* VSnS4 (space group P3m1, no. 156), biaxially strained by -1.5% in the (0001) plane: HSE06 magnetic moment 0.17 μB per atom
* Ru3Ir (space group P-3m1, no. 164), +2% equibiaxial strain in (11-20), other strain components zero: vdW-DF-cx density of states within about 0.2 eV of the Fermi level 0.902 states/eV per atom
* alpha-LiAlO2 (space group R-3m, no. 166), biaxially strained by +1.5% in the (0001) plane: PBEsol strain normal to the (0001) plane -0.374 %
* InP: PBEsol+D3 shear modulus (Hill average) 30.82 GPa, Young's modulus (Hill average) 80.22 GPa, elastic constant C11 93.07 GPa, elastic constant C12 54.43 GPa, elastic constant C44 42.16 GPa; vs expt.: shear modulus 36.5 GPa (zincblende, isotropic polycrystal average), Young's modulus 95 GPa (polycrystal), C11 102.2 GPa (single crystal, 298 K), C12 56.1 GPa, C44 46 GPa (cubic ZnS structure)
* NiCu (space group C2/m, no. 12), +3.6% shear deformation between [001] and [010]: MACE-MPA-0 (machine-learned potential) energy relative to the unstrained cell 3.611 meV/atom, shear stress 2.824 GPa
* Nb8CN7 (space group C2/m): r2SCAN formation energy -1.27 eV per atom
* RbZn2BO3F2 (space group R32, no. 155): AM05 formation energy -2.19 eV per atom
* BaSnNb2O6 (space group P4/mmm, no. 123), biaxially strained by -2% in the (001) plane: SevenNet-0 (machine-learned potential) volume 13.7 Å³ per atom
* Ge2As2Te5 (space group P-3m1, no. 164), +3% axial strain along [11-20] at fixed cross-section: GLLB-SC hole mass (harmonic mean over directions) 0.158 m_e
* Ga8P3As3Sb2 (space group Pm, no. 6), +1.8% shear deformation between [001] and [010]: PET-MAD-S 1.6 (machine-learned potential) energy relative to the unstrained cell 0.710 meV/atom, shear stress 0.566 GPa
* LaIr3Si2 (space group P6/mmm): PBEsol density 12.91 g/cm³, mean distance to the nearest neighbour 2.574 Å, lattice constant a 5.584 Å, lattice constant c 3.674 Å, mean distance from the Ir site to its 4 nearest neighbours 2.444 Å
* HfTiV2O8 (space group Imm2, no. 44), biaxially strained by +1.6% in the (001) plane: LDA longest distance from V to its first shell of neighbours 2.001 Å, strain normal to the (001) plane -1.130 %
* Co23B3C3 (space group R3m, no. 160): PBE magnetic moment 0.96 μB per atom
* CdS (space group Fm-3m), on the lattice of MnS: PBE Poisson's ratio (Hill average) 0.347, longitudinal speed of sound in a polycrystal 5.753 km/s, transverse speed of sound in a polycrystal 2.784 km/s, elastic Debye temperature 358.9 K; vs expt.: unstrained CdS (P63mc): longitudinal speed of sound 4.5 km/s (300 K), Debye temperature 215 K (from elastic constants, low-temperature limit, T = 0); unstrained CdS (hexagonal, P63mc): Poisson's ratio 0.38 (293 K, polycrystal average from single-crystal data); unstrained CdS (wurtzite, P63mc): transverse speed of sound 1.84 km/s
* KNaGeF6 (space group F-43m, no. 216), biaxially strained by -1% in the (001) plane: HSE06@PBE calculated band gap 8.08 eV
* In2SeS (space group R3m), +1.5% uniaxial strain along [0001], other dimensions held: PET-OMat-S+D3(BJ) (machine-learned potential) energy relative to the unstrained cell 0.593 meV/atom, uniaxial stress, positive in tension 0.451 GPa